Simulation summary

Ni₂SeS (11-20) (P-6m2), 7.1 Å film
functional: PBE
work function: 4.8 eV

CoCu2 (I4/mmm), (001) surface, 11.0 Å film
functional: LDA
work function: 5.0 eV

NbMoN₂ (11-20) (P6₃/mmc), 5.8 Å film
functional: PBE
work function: 3.8 eV

HfTiSe₄, point defect Zr_Hf in a sheet, 1 in 6
functional: PBEsol
work function: 5.3 eV

WMo₂Si₆ (001) (C222), 19.7 Å film
functional: r²SCAN
work function: 4.2 eV

orthorhombic WTe₂, sheet, 1 layer
functional: LDA
work function: 3.9 eV
measured: WTe2 (Pmn21): work function 4.9 eV ((001) face, laser ARPES)

NiCuAl (11-20) (P3m1), 4.0 Å film
functional: PBE
work function: 4.4 eV

NbW2Mo2 (Cm), (010) surface, 9.0 Å film
functional: PBE
work function: 4.6 eV